DFT results

[r²SCAN] Ag2 Hg1 S4 Si1 (space group I-42m): ε_inf = 6.88, ionic contribution to the dielectric constant = 6.33, index of refraction = 2.62, optical anisotropy Δn = 0.117, below-bandgap Fresnel reflectance = 0.201, electronic polarizability = 28.3 Å³ per formula unit
[HSE06] Ag4TeF10 (space group I4/m): ε_inf = 8.50, index of refraction = 2.92, optical anisotropy Δn = 1.166, below-bandgap Fresnel reflectance = 0.239, electronic polarizability = 35.1 Å³ per formula unit
[r²SCAN] Be1 Cd1 Se2 (space group Pna2_1): ε_inf = 6.08, ionic contribution to the dielectric constant = 3.24, index of refraction = 2.47, optical anisotropy Δn = 0.065, below-bandgap Fresnel reflectance = 0.179, electronic polarizability = 13.3 Å³ per formula unit
[r2SCAN+U and HSE06] Al2 Fe1 O6 Sn1 (space group P1): ε_inf = 3.69, ionic contribution to the dielectric constant = 8.29, index of refraction = 1.92, optical anisotropy Δn = 0.059, below-bandgap Fresnel reflectance = 0.099, electronic polarizability = 11.2 Å³ per formula unit
[r²SCAN] Al1 In1 O6 Te1 (space group P-31c): ε_inf = 3.75, ionic contribution to the dielectric constant = 6.70, index of refraction = 1.94, optical anisotropy Δn = 0.062, below-bandgap Fresnel reflectance = 0.102, electronic polarizability = 11.4 Å³ per formula unit
[HSE06] Li1 O4 P1 Rb2 (space group Cmc2_1): ε_inf = 2.40, index of refraction = 1.55, optical anisotropy Δn = 0.005, below-bandgap Fresnel reflectance = 0.046, electronic polarizability = 9.44 Å³ per formula unit
[r²SCAN] Be2 Ge1 O7 Sm2 (space group P-42_1m): ε_inf = 3.60, ionic contribution to the dielectric constant = 7.75, index of refraction = 1.90, optical anisotropy Δn = 0.045, below-bandgap Fresnel reflectance = 0.096, electronic polarizability = 15.1 Å³ per formula unit
[r²SCAN] BaZnB2O5 (space group C2): ε_inf = 2.88, ionic contribution to the dielectric constant = 4.70, index of refraction = 1.70, optical anisotropy Δn = 0.120, below-bandgap Fresnel reflectance = 0.067, electronic polarizability = 10.9 Å³ per formula unit
[HSE06] Ag1 Sc1 Te2 (space group P-3m1): ε_inf = 11.9, index of refraction = 3.45, optical anisotropy Δn = 0.117, below-bandgap Fresnel reflectance = 0.303, electronic polarizability = 19.5 Å³ per formula unit
[HSE06] teepleite (Na2[B(OH)4]Cl): ε_inf = 2.28, index of refraction = 1.51, optical anisotropy Δn = 0.015, below-bandgap Fresnel reflectance = 0.041, electronic polarizability = 8.91 Å³ per formula unit; vs measured: refractive index 1.503 (at 589 nm, along c)
[r²SCAN] Nb1 O5 Sb1 (space group C2/c): ε_inf = 4.84, ionic contribution to the dielectric constant = 21.8, index of refraction = 2.20, optical anisotropy Δn = 0.205, below-bandgap Fresnel reflectance = 0.140, electronic polarizability = 11.5 Å³ per formula unit
[HSE06] Ba1 Br2 F8 (space group I-4): ε_inf = 2.47, index of refraction = 1.57, optical anisotropy Δn = 0.106, below-bandgap Fresnel reflectance = 0.049, electronic polarizability = 14.7 Å³ per formula unit
[HSE06] Au(AsF6)F (space group Imma): ε_inf = 2.26, index of refraction = 1.50, optical anisotropy Δn = 0.217, below-bandgap Fresnel reflectance = 0.040, electronic polarizability = 10.1 Å³ per formula unit
[r2SCAN and r2SCAN+rVV10] Ag1 Cs2 I3 (space group Pnma): ε_inf = 3.34, ionic contribution to the dielectric constant = 2.07, index of refraction = 1.83, optical anisotropy Δn = 0.035, below-bandgap Fresnel reflectance = 0.086, electronic polarizability = 28.3 Å³ per formula unit
[r²SCAN] TlVO3 (space group Pbcm): ε_inf = 4.29, index of refraction = 2.07, optical anisotropy Δn = 0.059, below-bandgap Fresnel reflectance = 0.122, electronic polarizability = 10.4 Å³ per formula unit, highest polar LO phonon frequency = 982 cm⁻¹
[r²SCAN] Cs1 O8 P2 Ta1 (space group C2/m): ε_inf = 2.79, ionic contribution to the dielectric constant = 5.83, index of refraction = 1.67, optical anisotropy Δn = 0.088, below-bandgap Fresnel reflectance = 0.063, electronic polarizability = 18.1 Å³ per formula unit
[HSE06] Mg1 O5 Ti2 (space group Cmc2_1): ε_inf = 4.41, index of refraction = 2.10, optical anisotropy Δn = 0.107, below-bandgap Fresnel reflectance = 0.126, electronic polarizability = 11.5 Å³ per formula unit; vs measured: Mg1 O5 Ti2 (Cmcm): refractive index 2.19 (at 589 nm, middle principal value)
[r2SCAN+rVV10 and HSE06] C5H11CoNO7S (space group P2_1): ε_inf = 2.60, ionic contribution to the dielectric constant = 1.64, index of refraction = 1.61, optical anisotropy Δn = 0.053, below-bandgap Fresnel reflectance = 0.055, electronic polarizability = 19.3 Å³ per formula unit
[r2SCAN and r2SCAN+rVV10] Ag2 Ba1 Ge1 S3 Te1 (space group P1): ε_inf = 6.81, ionic contribution to the dielectric constant = 7.47, index of refraction = 2.61, optical anisotropy Δn = 0.259, below-bandgap Fresnel reflectance = 0.199, electronic polarizability = 32.0 Å³ per formula unit
[HSE06] S14 Si2 Y6 Zn1 (space group P3): ε_inf = 6.29, index of refraction = 2.51, optical anisotropy Δn = 0.009, below-bandgap Fresnel reflectance = 0.185, electronic polarizability = 72.6 Å³ per formula unit
[HSE06] Fe1 Ir1 O6 Sc1 (space group P-31c): ε_inf = 8.64, index of refraction = 2.94, optical anisotropy Δn = 0.022, below-bandgap Fresnel reflectance = 0.242, electronic polarizability = 16.7 Å³ per formula unit
[HSE06] half-Heusler LuNiSb (space group F-43m): ε_inf = 15.1, index of refraction = 3.89, optical anisotropy Δn = 0.000, below-bandgap Fresnel reflectance = 0.349, electronic polarizability = 11.9 Å³ per formula unit
[r2SCAN and r2SCAN+rVV10] I3 In1 O9 (space group R-3): ε_inf = 3.94, ionic contribution to the dielectric constant = 7.94, index of refraction = 1.98, optical anisotropy Δn = 0.121, below-bandgap Fresnel reflectance = 0.109, electronic polarizability = 22.6 Å³ per formula unit
[HSE06] GeS (space group P212121): ε_inf = 8.59, index of refraction = 2.93, optical anisotropy Δn = 0.060, below-bandgap Fresnel reflectance = 0.241, electronic polarizability = 7.93 Å³ per formula unit; vs measured: GeS (Pnma): electronic permittivity 14.8 (along c), refractive index 3.267 (at 589 nm)
[HSE06] Er2 O4 S1 Si1 (space group Cmce): ε_inf = 3.96, index of refraction = 1.99, optical anisotropy Δn = 0.074, below-bandgap Fresnel reflectance = 0.109, electronic polarizability = 13.1 Å³ per formula unit
[HSE06] LaNbO4 (space group I41/a): ε_inf = 4.06, index of refraction = 2.01, optical anisotropy Δn = 0.043, below-bandgap Fresnel reflectance = 0.113, electronic polarizability = 10.2 Å³ per formula unit; vs measured: LaNbO4 (fergusonite, C2/c): refractive index 2.094 (single crystal, middle principal value)
[r²SCAN] Pd2 S4 Sr1 (space group P2_1/m): ε_inf = 9.23, ionic contribution to the dielectric constant = 8.78, index of refraction = 3.04, optical anisotropy Δn = 0.378, below-bandgap Fresnel reflectance = 0.255, electronic polarizability = 26.0 Å³ per formula unit
[r²SCAN] Ga1 Ir2 Nb2 Sb1 (space group I-42d): ε_inf = 19.8, ionic contribution to the dielectric constant = 9.59, index of refraction = 4.45, optical anisotropy Δn = 0.022, below-bandgap Fresnel reflectance = 0.401, electronic polarizability = 23.4 Å³ per formula unit
[HSE06] Sc2 Se3 (space group R-3): ε_inf = 7.46, index of refraction = 2.73, optical anisotropy Δn = 0.102, below-bandgap Fresnel reflectance = 0.215, electronic polarizability = 20.1 Å³ per formula unit
[r²SCAN] Mg2SeS (space group I-42d): ε_inf = 4.02, ionic contribution to the dielectric constant = 2.49, index of refraction = 2.00, optical anisotropy Δn = 0.001, below-bandgap Fresnel reflectance = 0.112, electronic polarizability = 11.7 Å³ per formula unit
[r²SCAN] Mg2 O8 Ti3 (space group P6_3mc) (remark: has imaginary modes): ε_inf = 4.59, index of refraction = 2.14, optical anisotropy Δn = 0.462, below-bandgap Fresnel reflectance = 0.132, electronic polarizability = 18.4 Å³ per formula unit, highest polar LO phonon frequency = 767 cm⁻¹
[HSE06] Co1 Cu2 F9 (space group C2/m): ε_inf = 3.74, index of refraction = 1.93, optical anisotropy Δn = 0.007, below-bandgap Fresnel reflectance = 0.101, electronic polarizability = 18.0 Å³ per formula unit